zinc hafnium molybdenum oxide Zn16Hf15MoO48 [P1, triclinic]; hybrid DFT (HSE06); theoretical band gap 2.14 eV
NaAg2SbS4 [P3_221, trigonal]; r²SCAN+rVV10; theoretical band gap 1.05 eV
cadmium zinc palladium telluride Cd8Zn3PdTe12 [P1, triclinic]; hybrid DFT (HSE06); theoretical band gap 0.56 eV
ordered Cd0.25Zn0.75Se [P-43m, cubic]; hybrid DFT (HSE06); theoretical band gap 2.10 eV [observed: Cd0.25Zn0.75Se (alloy, F-43m): band gap 2.46 eV (film, 15 K, photoluminescence)]
Ca3NCl3 [P2_1/m, monoclinic]; hybrid DFT (HSE06); theoretical band gap 3.76 eV
Cu2SnSeS2 [Cc, monoclinic]; hybrid DFT (HSE06); theoretical band gap 0.58 eV
K3Tb(PO4)2 [P2_1/m, monoclinic]; hybrid DFT (HSE06) (remark: 4f levels left out); theoretical band gap 6.98 eV
holmium copper sulfide Ho2CuS [Cmcm, orthorhombic]; hybrid DFT (HSE06) (remark: 4f levels left out); theoretical band gap 0.00 eV
molybdenite (molybdenum(IV) sulfide) [P6_3/mmc, hexagonal]; G0W0 with spin-orbit coupling; theoretical band gap 1.40 eV
Cu2ZnSiTe2S2 [C2, monoclinic]; hybrid DFT (HSE06); theoretical band gap 1.62 eV
tetragonal barium titanium oxide [P4mm, tetragonal]; hybrid DFT (HSE06); theoretical band gap 3.37 eV [observed: band gap 3.3 eV]
barium indium iodide Ba4InI3 [P2/c, monoclinic]; hybrid DFT (HSE06); theoretical band gap 0.00 eV
Rb2Te3 [Pnma]; r²SCAN+rVV10; theoretical band gap 0.93 eV
AlN [F-43m]; hybrid DFT (HSE06); theoretical band gap 4.55 eV [observed: band gap 5.34 eV (zinc blende, indirect)]
La3CuGeS7 [P6_3, hexagonal]; hybrid DFT (HSE06); theoretical band gap 2.71 eV [observed: band gap 2.57 eV]
lithium iron titanium oxide Li4Fe5Ti2O12 [P2_1, monoclinic]; r²SCAN+U; theoretical band gap 1.18 eV
platinum chromium nitride PtCr7N16 [Amm2, orthorhombic]; hybrid DFT (HSE06); theoretical band gap 0.00 eV
Zn5SeS4 [I-4]; hybrid DFT (HSE06); theoretical band gap 3.06 eV
sodium gadolinium bromide NaGdBr4 [P2/c, monoclinic]; hybrid DFT (HSE06); theoretical band gap 4.97 eV
Ca2In3Sn3 [Pmmm]; DFT (r2SCAN); theoretical band gap 0.00 eV
ordered Bi2Te2.5S0.5 [Cm, monoclinic]; r²SCAN+rVV10 (remark: without spin-orbit coupling); theoretical band gap 0.67 eV
ScHf4TaGe4 [P4/m]; DFT (r2SCAN); theoretical band gap 0.00 eV
yttrium copper telluride Y7Cu2Te2 [Imm2, orthorhombic]; r²SCAN+rVV10; theoretical band gap 0.00 eV
BaCuSiTe3 [Pc, monoclinic]; hybrid DFT (HSE06); theoretical band gap 2.27 eV [observed: BaCuSiTe3 (monoclinic): band gap 1.65 eV]
cobalt monoboride (CoB) [Cmcm, orthorhombic], without spin polarization; DFT (r2SCAN); theoretical band gap 0.00 eV [observed: CoB (Pnma): band gap 0 eV (a metal, no gap)]
zirconium gallium aluminum carbide ZrGa2Al2C4 [P-3m1, trigonal]; DFT (r2SCAN); theoretical band gap 0.00 eV
calcium bismuth vanadium oxide Ca2BiVO6 [Cmc2_1, orthorhombic]; hybrid DFT (HSE06); theoretical band gap 4.37 eV
BiTaO4 [Pbcn]; G0W0 with spin-orbit coupling; theoretical band gap 3.90 eV [observed: BiTaO4 (P-1): band gap 3.06 eV (powder, UV-vis diffuse reflectance)]
InGaAs2 [I-42d]; r²SCAN+rVV10; theoretical band gap 0.51 eV [observed: Ga0.5In0.5As (alloy, F-43m): band gap 0.72 eV (polycrystal, 300 K, direct, n = 5e16 to 2.5e18 cm-3, photoconductivity)]
La3BiO6 [Cmcm]; G0W0 with spin-orbit coupling; theoretical band gap 4.69 eV
Ag4In3 [I4/mmm], no spin; DFT (r2SCAN); theoretical band gap 0.00 eV
lead zirconium sulfide PbZr4S8 [R-3m, rhombohedral]; hybrid DFT (HSE06); theoretical band gap 0.00 eV